First-principles data

Task: estimate the time-dependent r²SCAN result for Sr₂HoMoO₆ (space group P2₁/c).
Answer: energy of the dominant peak in the electron energy-loss spectrum from time-dependent DFT 31.1 eV

Q: What does r²SCAN give for SrCoAl4 (space group Pmma)?
A: The V/N is 19 Å^3/atom.

Q: What does r²SCAN give for orthorhombic barium metaplumbate?
A: The V/N is 16 Å^3/atom.
Experimentally, it has a volume of 15.44 Å³/atom (diffraction).

Q: What does r²SCAN0 give for AlTaO4 (space group C2/m)?
A: The V/N is 12 Å^3/atom.
In experiments on it, the volume is 11.73 Å³/atom (diffraction).

Task: estimate the the Bethe-Salpeter equation (on r²SCAN's bands) result for Bi2GeO5 (space group Pnma).
Answer: lowest singlet exciton binding energy from the Bethe–Salpeter equation 0.311 eV and E(first non-dark singlet) − E(S1) 102 meV

Q: What does r²SCAN give for Gd₄AsSe₃ (space group R-3m)?
A: The V/N is 25 Å^3/atom.

Task: estimate the r²SCAN's bands fitted to HSE06's (with spin-orbit coupling) result for In₅P₃S₃ (space group Cm) (temperature: 900, bands: hse06, carriers: electrons, doping: 19).
Answer: band gap used in the calculation (HSE06 with spin-orbit coupling) 1.76 eV

Task: estimate the HSE result for ordered Mg₀.₈Cd₀.₂Se (space group P3m1).
Answer: calculated smallest direct band-gap energy Eg,dir 2.62 eV

Q: What does HSE give for Lu₃Ga₅O₁₂ garnet?
A: The calculated smallest direct band-gap energy Eg,dir is 5.21 eV.
Experimentally, it has an optical gap of 5.53 eV (295 K, absorption onset).

Task: estimate the GGA-PBEsol result for CrSi (space group P213).
Answer: magnetic moment 0.0 μB/atom

Q: What does r²SCAN give for AgAuO2 (space group C2/m)?
A: The magnetic moment is 0.0 μB/atom.

Q: What does r²SCAN+rVV10, from the optical spectrum give for Sr₉Bi₃N₂ (space group P-3m1)?
A: The plasma frequency ωp of the free electrons is 2.09 eV.

Q: What does r²SCAN give for Sr₂Pd₄P₃ (space group I-4m2)?
A: The ρ is 6.72 g/cm^3, the ΔE vs. competing phases is -15 meV per atom, the cohesive energy Ec is 4.32 eV per atom and the N(EF) is 0.35 per eV per atom.

Q: What does r²SCAN give for the (10-17) surface of Sc2MgO (space group R-3m)?
A: The surface energy is 1.2 J/m^2.

Task: estimate the HSE result for CuGa₃P₂Se₂ (space group P-4m2).
Answer: calculated smallest direct band-gap energy Eg,dir 1.63 eV and calculated band gap with SOC 1.58 eV

Task: estimate the r²SCAN result for the (001) surface of CrMnAs2 (space group Pmn21).
Answer: surface energy 1.1 J/m^2

Q: What does HSE give for CdAl₄P₄Se (space group R3m)?
A: The formation energy is -0.7 eV per atom.

Task: estimate the r²SCAN+rVV10 result for LaZnPO (space group P4/nmm).
Answer: r2SCAN-BTE phonon thermal conductivity at room temperature, maximised over all directions 11.01 W/(m K)

Q: What does r²SCAN give for a (0001)-oriented ZrTi₂ surface (space group P6/mmm)?
A: The surface energy is 2.0 J/m^2.

Q: What does r²SCAN give for Zr₅Al (space group Cmmm)?
A: The V/N is 22 Å^3/atom.

Task: estimate the Ziman's formula (on r²SCAN's electron-phonon coupling, with PBEsol's spin-orbit correction) result for La3SnO (space group Pm-3m).
Answer: phonon-limited (1/ρ)(dρ/dT) at room temperature 0.352 % per K

Q: What does HSEsol give for Ba₂ZnO₂Cl₂ (space group C2/m)?
A: The electronic dielectric constant is 3.26, the wavenumber of the lowest optical phonon at the Γ point is 78 cm⁻¹ and the maximum phonon frequency ω_max at Γ (with NAC) is 766 cm⁻¹.

Task: estimate the anisotropic Eliashberg theory in PBEsol, with spin-orbit coupling result for Ti2InN (space group P63/mmc).
Answer: Tc (anisotropic Eliashberg + SOC) 1.2 K

Q: What does r²SCAN give for Li₂Zn₃F₈ (space group P4₃32) (temperature: 300)?
A: The r2SCAN-BTE phonon thermal conductivity at room temperature, maximised over all directions is 2.70 W/(m K), the directionally averaged lattice thermal conductivity κl at room temperature for a monoisotopic composition (Peierls–Boltzmann equation, r2SCAN) is 2.71 W/(m K), the proportion of heat-carrying phonon scattering due to four-phonon interactions in an r2SCAN BTE calculation at room temperature is 8.5 %, the Λ50 at room temperature (phonon BTE, r2SCAN) is 44.6 nm, the lattice thermal conductivity along the a axis at room temperature from the Boltzmann transport equation with r2SCAN is 2.70 W/(m K) and the lattice thermal conductivity along the b axis at room temperature (BTE, r2SCAN) is 2.70 W/(m K).

Q: What does r²SCAN give for Ho₄Mn₃RuSi₄ (space group P-4m2) (remark: 4f moments left out)?
A: The magnetic moment is 0.3 μB/atom.

Q: What does G0W0 from r²SCAN give for Hf2ZrN (space group Immm)?
A: The τe at 2 eV (G₀W₀) is 4.8 fs, the inelastic mean free path of electrons at 2 eV from one-shot GW is 1.9 nm, the inelastic mean free path of electrons at 5 eV from one-shot GW is 0.5 nm, the quasihole lifetime at 2 eV from one-shot GW is 2.8 fs and the G0W0 hole inelastic mean free path at 2 eV is 0.98 nm.

Task: estimate the r²SCAN+rVV10 result for cobalt antimony sulfide (space group P2₁3).
Answer: r2SCAN-BTE phonon thermal conductivity at room temperature, maximised over all directions 16.38 W/(m K)

Q: What does r²SCAN give for Rb₂Mg₅Ga₃ (space group I4/mmm)?
A: The V/N is 28 Å^3/atom.

Task: estimate the r²SCAN+rVV10 result for defect chalcopyrite cadmium indium telluride (space group I-4).
Answer: V/N 35 Å^3/atom
Measurements on CdIn2Te4 (I-4) find a volume of 34.10 Å³/atom (diffraction).

Q: What does r²SCAN give for Gd₂Ni₂Al (space group Immm) (remark: the magnetic order is undecided)?
A: The largest site-resolved magnetic moment is 7.14 μ_B, the μ0M is 0.00 T, the magnitude of the spin polarization at the Fermi level is 0.00 % and the FM stabilisation energy against the most favourable competing order is -2 meV per magnetic atom.

Task: estimate the r²SCAN+U result for AgCr(SO4)2 (space group C2/m).
Answer: bulk modulus B0 53 GPa

Q: What does Boltzmann equation in r²SCAN+U give for LiNiNbO4 (space group P4322) (remark: without scattering by spins)?
A: The κL,max/κL,min at room temperature from the r²SCAN+U phonon BTE is 1.05, the κ_lat along the lowest-conductivity axis (T = 300 K, BTE, r²SCAN+U) is 4.84 W/(m K) and the mean phonon thermal conductivity κph at room temperature calculated using r2SCAN with a Hubbard U correction is 4.90 W/(m K).